Computed values

Within r²SCAN+rVV10, the tetragonal LaYAl₂ (110) surface in P4/mmm, #123 (thickness t = 5.2 Å) is found to have a workfunction of 2.91 eV. The (11-20) surface of wurtzite AlAs in P63mc (18.0 Å film) was studied in DFT (LDA), where its EA equals 4.07 eV. Experimentally, AlAs (F-43m) has an electron affinity of 3.5 eV (approximate value). A neutral In-on-Hf antisite (site 1 of 2) in rhombohedral CuInHf₂O₆ in R3, #146 (40-atom supercell, referenced to the pure elements) was studied in BEEF-vdW (remark: doubtful: it includes the strain energy of another functional's geometry), where its energy of formation equals 5.92 eV. Within hybrid DFT (HSE06), C replacing N (site 5 of 8) in triclinic ZnN₆ in P1, #1 (on 1 of 24 sublattice sites) is found to have a substitutional energy of 2.05 eV. The (001) surface of BaPtGe in P213 (6.7 Å film) was studied in PET-OMAD-S (machine-learned potential), where its surface energy σ equals 0.88 J/m^2. Within MACE-MPA-0 (machine-learned potential), tetragonal YRh₂Sn in I4/mmm, #139 (remark: doubtful: it relaxed to a cell whose proportions differ from the given one's by over 8%) is found to have a lowest optical-branch frequency at the BZ center (negative for an imaginary mode) of 119.7 cm-1. Se replacing O (next to 1 Ti) in Ruddlesden-Popper Sr₂TiO₄ in I4/mmm, #139 (12.5% Se doping) was studied in HISS, where its calculated widest DOS gap near the Fermi level E_F equals 3.784 eV and its calculated energy gap between occupied and unoccupied states equals 3.784 eV. Experimentally, undoped Sr2TiO4 (I4/mmm) has a band gap of 3.25 eV (powder, photoelectrochemical photocurrent spectrum). Within hybrid DFT (HSE06), neutral interstitial Cd in tetragonal CdZn₃S₂Se₂ in P4̄m2, #115 (32-atom supercell) is found to have a calculated widest DOS gap near the Fermi level E_F of 1.102 eV and a calculated energy gap between occupied and unoccupied states of 1.030 eV. A neutral Al-on-Ag antisite (site 1 of 3) in orthorhombic Ba₂Ag₄Ga₃Al in C222, #21 (30-atom supercell, referenced to the pure elements) was studied in SevenNet-0 (machine-learned potential), where its energy of formation equals -0.14 eV. Within r²SCAN+SOC, a neutral vacant Au site in orthorhombic Hf₂ZrIrAu₂Al₃ in Amm2, #38 (36-atom supercell, referenced to the pure elements) (remark: doubtful: it includes the strain energy of another functional's geometry) is found to have an energy of formation of 3.43 eV. Within hybrid DFT (HSE06), rhombohedral Li₄ZnN₂ in R3̄m, #166 is found to have a calculated widest DOS gap near the Fermi level E_F of 2.055 eV and a calculated energy gap between occupied and unoccupied states of 2.055 eV. Within optB88-vdW, Nb3Se2 in I4/mmm is found to have an E_form of -0.61 eV/atom. Within DFT (r2SCAN), triclinic Cu₄Sn₂Te₅S in P1, #1 is found to have a N(E) within ~0.4 eV of E_F of 0.201 states/eV per atom and an energy relative to the composition-weighted average of Cu₂SnS₃ and Cu₂SnTe₃ in their Cc forms of 15.25 meV per atom. A neutral vacant Al site in cubic LaScAl₂ in Fm3̄m, #225 (64-atom supercell, referenced to the pure elements) was studied in DFT (PBEsol), where its energy of formation equals 1.33 eV. the rhombohedral KCrSeTe (112̄0) surface in R3m, #160 (thickness t = 3.9 Å) was studied in hybrid DFT (HSE06), where its net magnetic moment μ equals 0.75 μ_B/atom. the cubic TiRuRhZn (110) surface in F4̄3m, #216 (thickness t = 10.6 Å) was studied in DFT (r2SCAN), where its N(E) within ~0.2 eV of E_F equals 0.500 states/eV per atom. Within DFT (PBEsol), Ir replacing Co (site 4 of 5) in monoclinic Co₅Pt₇ in Cm, #8 (on 1 of 15 sublattice sites) is found to have a substitutional energy of 0.29 eV. Within hybrid DFT (HSE06), a neutral Ge vacancy (site 5 of 7) in Ge7Si3C4 in Cm (42-atom cell) is found to have a N(E) within ~0.4 eV of E_F of 0.118 states/eV per atom. rhombohedral SnGe₃S₆SeTe in R3m, #160 was studied in PET-OMat-S (machine-learned potential), where its B_0 equals 45 GPa. A neutral Te-on-S antisite (site 2 of 3) in monoclinic Cd₂Hg₂S₃Te in Pm, #6 (32-atom supercell) was studied in hybrid DFT (HSE06), where its calculated widest DOS gap near the Fermi level E_F equals 0.552 eV and its calculated energy gap between occupied and unoccupied states equals 0.552 eV. Ni substituting for Zn in MgZn2Al2 in I4/mmm (1 in 10) was studied in DFT (PBEsol), where its substitutional energy equals -0.71 eV. Within OFR2, Cd replacing In in orthorhombic InGaSb₂ in C222, #21 (on 1 of 8 sublattice sites) is found to have a N(E) within ~0.4 eV of E_F of 0.387 states/eV per atom. Within RS-DDH, Bi substituting for Sn in PbSnO3 in R-3 (1 in 8) is found to have a calculated energy gap between occupied and unoccupied states of 1.842 eV, a total spin moment m_s of the cell of 1 μB and a largest atomic spin magnetic moment of 0.169 μB. the tetragonal In₂GaP₂As (100) surface in I4̄m2, #119 (thickness t = 4.1 Å) was studied in DFT (PBEsol), where its IP equals 5.10 eV. hexagonal Sc₂RhGa₃ in P6₃/mmc, #194 was studied in HSE12s, where its N(E) within ~0.4 eV of E_F equals 0.335 states/eV per atom. the cubic Fr₂KAlCl₆ (110) surface in Fm3̄m, #225 (thickness t = 15.0 Å) was studied in N12-SX, where its calculated band-gap energy equals 5.26 eV. Within DFT (LDA), rhombohedral Co₄Cu in R3̄m, #166 is found to have a net magnetic moment μ of 1.22 μ_B/atom. Within DFT (r2SCAN), Ni replacing Ge in tetragonal Cu₂ZnGeTe₄ in I4̄2m, #121 (on 1 of 4 sublattice sites) (remark: doubtful) is found to have a substitutional energy of 0.48 eV. the rhombohedral Pb₅Se₂Te₃ (112̄0) surface in R3̄m, #166 (thickness t = 8.9 Å) was studied in HISS, where its calculated band-gap energy equals 1.61 eV. Within DFT (PBEsol), In substituting for Cu in L12 AuCu3 in Pm-3m (8.33% In) is found to have a N(E) within ~0.4 eV of E_F of 0.311 states/eV per atom. Within N12, the tetragonal FeSb₂O₆ (100) surface in P4₂/mnm, #136 (thickness t = 7.0 Å) (remark: doubtful) is found to have a spin polarization P close to the Fermi level of -56.71 %. Within DFT (LDA), the tetragonal BeGeAs₂ (110) surface in I4̄2d, #122 (thickness t = 7.6 Å) (remark: doubtful: it includes the strain energy of another functional's geometry) is found to have a surface energy σ of 1.11 J/m^2.